Compound & Symmetry & System & experiment & Functional & Result \\
\hline
MgTi$_{2}$Ta$_{2}$N$_{6}$ & C2 & - & - & DFT-r2SCAN & contrast of the reflectance between polarisations at 555 nm 9 points \\
NaNbSiO$_{5}$ & P2$_{1}$/c & (100) facet & - & r²SCAN+rVV10 & surface energy 1.23 J/m2 \\
orthorhombic Li2SrSiTe4 & Pnma & - & - & r²SCAN+rVV10 & shear modulus 9 GPa; Young's modulus 23 GPa \\
NaZnP & P4/nmm & - & - & DFT-HSE06 & assured complexity factor of the holes in HSE06 4.9; assured density-of-states mass of the holes in HSE06 1.37 mₑ; complexity factor of the electrons in HSE06 2.1; electron mass in HSE06, in the lightest direction 0.19 mₑ; electron mass in HSE06, in the heaviest direction 3.41 mₑ; least vertical distance from the electrons' band to the next, near its edge, in HSE06 0.16 eV \\
CaZnSi & P63/mmc & - & - & DFT-r2SCAN & magnetic moment 0.00 μB/atom \\
YHf$_{2}$N & P6$_{3}$/mmc & - & - & DFT-r2SCAN & formation energy -0.83 eV/atom \\
AlWO$_{4}$ & C2/m & - & volume 9.78 Å³/atom (diffraction) & DFT-HSE06 & volume 9.8 Å³/atom \\
TlCr$_{3}$V$_{2}$S$_{8}$ & Cm & - & - & time-dependent r²SCAN & main peak of electron energy loss by TDDFT 21.9 eV \\
K4MgBi2 & R-3m & - & - & DFT-r2SCAN & shear modulus 5 GPa; Young's modulus 14 GPa \\
PbSe$_{3}$ & P-42$_{1}$m & - & - & DFT-HSE06 & complexity factor of the electrons in HSE06 1.1; electron mass in HSE06, in the lightest direction 0.12 mₑ; electron mass in HSE06, in the heaviest direction 0.18 mₑ; least vertical distance from the electrons' band to the next, near its edge, in HSE06 1.63 eV; assured complexity factor of the electrons in HSE06 1.1; assured density-of-states mass of the electrons in HSE06 0.17 mₑ \\
beta-WSi$_{2}$ & - & - & - & DFT-HSE06 & computed least direct gap 1.14 eV \\
CsNaSn2Sb2 & R-3m & - & - & r²SCAN+rVV10 & formation energy -0.37 eV/atom \\